Co2FeMnNi2Pt2 in P4/mmm, tetragonal, +2.4% biaxial strain in the (001) plane by PET-OMat-S (machine-learned potential) => cell volume per atom 12.6 Å^3/atom
AlN2Nb in P3m1, trigonal, on the lattice of NbVN2 by LDA => density of states within about 0.2 eV of the Fermi energy 0.512 states/eV per atom, average vF 2.904 10⁵ m/s
alpha-cristobalite silicon dioxide, -2% uniaxial strain along [110] by GGA-PBE => length of lattice vector a 5.045 Å, lattice constant c 7.096 Å, theoretical density 2.210 g/cc, mean nearest-neighbour (NN) spacing 1.625 Å, min. O–1NN distance 1.625 Å, longest O bond length in the first coordination shell 1.625 Å; vs experiment: unstrained SiO2 (P41212): a = 4.982, c = 6.963 Å (338 K, diffraction); unstrained SiO2 (cristobalite, tetragonal, P41212): density = 2.3 g/cm³
silver indium telluride in I-42d, tetragonal by GGA-PBE => theoretical density 5.665 g/cc, mean nearest-neighbour (NN) spacing 2.823 Å, length of lattice vector a 6.566 Å, lattice constant c 13.00 Å, mean distance between the silver site and the 4 closest atoms 2.812 Å; vs experiment: density = 6.12 g/cm³ (chalcopyrite, X-ray), a = 6.42, c = 12.59 Å (chalcopyrite, 298 K)
Al2Co2CuNi in P-4m2, tetragonal by GGA-PBEsol => length of lattice vector a 4.025 Å, lattice constant c 10.26 Å, theoretical density 5.876 g/cc, mean nearest-neighbour (NN) spacing 2.344 Å
Hf2Y in R-3m, rhombohedral, on the lattice of Lu2Y by GGA-PBEsol => mean nearest-neighbour (NN) spacing 3.218 Å, mean distance between the hafnium site and the 12 closest atoms 3.397 Å
ordered Hf0.25Zr0.75N in Cmmm, orthorhombic, -0.8% biaxial strain in the (010) plane by PET-OMat-S (machine-learned potential) => cell volume per atom 11.9 Å^3/atom
ordered PbS0.5Se0.5, two-dimensional crystal, +0.75% biaxial strain in its plane by WC+SOC => computed band gap Eg 1.03 eV
ordered Mg0.4Zn0.6O in R3m, rhombohedral by MACE-MPA-0 (machine-learned potential) => K0 125 GPa
WO2F2 in Pmc21, -1% biaxial strain in the (100) plane by rev-vdW-DF2 => length of lattice vector a 6.546 Å, lattice parameter b 3.847 Å, lattice constant c 7.626 Å, theoretical density 4.389 g/cc, mean nearest-neighbour (NN) spacing 1.822 Å, min. W–1NN distance 1.780 Å
manganese monoxide in R-3m, rhombohedral, -1.5% biaxial strain in the (0001) plane by WC => net spin moment 0.00 Bohr magnetons per atom
CdHgS3Zn in P3m1, trigonal by GGA-PBE => K0 56 GPa
Ca2EuNi6Zn9 in P6/mmm, hexagonal by PBE+U => formation enthalpy -0.30 eV/atom
RbHSO4 in P21/c, on the lattice of CsHSO4 by GGA-PBEsol => mean nearest-neighbour (NN) spacing 1.561 Å, mean distance between the rubidium site and the 12 closest atoms 3.271 Å
O6Sr2TiZr in P4/mmm, tetragonal by optB86b-vdW (remark: doubtful: it includes the strain energy of another functional's geometry) => formation enthalpy -3.45 eV/atom
Co2Ge in Pnma, -1% biaxial strain in the (010) plane by GGA-PBE => density of states within about 0.4 eV of the Fermi energy 1.001 states/eV per atom, spin polarization near EF -18.56 %, maximum local spin moment 0.601 μ_B